DFT results

- Cu2ZnGeTe2S2(010) surface (Pmn21, No. 31): r2SCAN E_vac − E_VBM 4.93 eV
- SrZn2Sb2(10-11) surface (P-3m1, No. 164): r²SCAN+rVV10 E_vac − E_VBM 3.86 eV
- MgCdBr4(100) surface (I-4, No. 82): r2SCAN E_vac − E_VBM 7.51 eV
- Mg2Mn3O8 (P63mc), (10-10) surface: r²SCAN+U E_vac − E_VBM 6.68 eV
- rock-salt magnesium monosulfide(100) surface: r2SCAN E_vac − E_VBM 5.72 eV
- SrS3 (strontium trisulfide) (P-421m, No. 113), (101) face: r2SCAN E_vac − E_VBM 4.80 eV
- ScB3O6(010) surface (Ibam, No. 72): r2SCAN E_vac − E_VBM 7.75 eV
- CaMn2F6 (P-31m), (10-11) surface: r2SCAN E_vac − E_VBM 5.24 eV
- Hf2ZrN4(001) surface (Pnma, No. 62): r2SCAN E_vac − E_VBM 5.25 eV
- Ca5Sb2Te2 (Cmce), (100) surface: r²SCAN+rVV10 E_vac − E_VBM 3.85 eV
- C2N2 (Pbca), (001) surface: r2SCAN E_vac − E_VBM 9.10 eV
- Na7Al2Sb5(100) surface (P21/m, No. 11): r²SCAN+rVV10 E_vac − E_VBM 2.96 eV
- MgMnF6(01-12) surface (R-3, No. 148): r²SCAN+U E_vac − E_VBM 9.98 eV
- BaNd2NiO5(010) surface (Immm, No. 71): r²SCAN+U (remark: 4f levels left out) E_vac − E_VBM 5.44 eV
- Sr2BiVO6(130) surface (Cmc21, No. 36): r2SCAN E_vac − E_VBM 4.79 eV
- Ni3V2O8 (nickel orthovanadate) (Cmce, No. 64), (110) face: r2SCAN E_vac − E_VBM 7.19 eV
- Zn2BeO3(010) surface (Cmc21, No. 36): r²SCAN+rVV10 E_vac − E_VBM 6.36 eV
- Fe2VSe3(10-1) surface (P21/m, No. 11): r²SCAN+rVV10 E_vac − E_VBM 5.12 eV
- HgInAlSe4(100) surface (I-4, No. 82): r²SCAN+rVV10 E_vac − E_VBM 6.20 eV
- TlCuTe (P21/m), (001) surface: r²SCAN+rVV10 E_vac − E_VBM 3.58 eV
- SbB3O6 (C2), (20-1) surface: r2SCAN E_vac − E_VBM 7.76 eV
- Ga2MoO6(110) surface (P42/mnm, No. 136): r2SCAN E_vac − E_VBM 7.65 eV
- Sc2(SeO3)(SeO4)(TeO3) (P21/c, No. 14), (100) face: r²SCAN+rVV10 E_vac − E_VBM 7.46 eV
- Co3O4 (Fd-3m), (111) surface: r2SCAN E_vac − E_VBM 4.11 eV
- orthorhombic LaFeO3 (Pnma), (100) surface: r2SCAN E_vac − E_VBM 5.20 eV
- AlSb (aluminium antimonide) (F-43m, No. 216), (110) face: r²SCAN+rVV10 E_vac − E_VBM 5.09 eV [experiment: ionisation energy = 5.22 eV ((110) face)]
- BiInS3(001) surface (Pnma, No. 62): r²SCAN+rVV10 E_vac − E_VBM 6.18 eV
- YAuO2(10-10) surface (P63/mmc, No. 194): r2SCAN E_vac − E_VBM 5.60 eV
- CsSCN (caesium thiocyanate) (Pnma, No. 62), (010) face: r2SCAN E_vac − E_VBM 5.52 eV
- SrGa2B2O7(110) surface (Cmcm, No. 63): r2SCAN E_vac − E_VBM 6.57 eV
- BiP5 (Cmc21), (010) surface: r²SCAN+rVV10 E_vac − E_VBM 4.56 eV
- CuZn3InS5 (C2221), (011) surface: r2SCAN E_vac − E_VBM 5.36 eV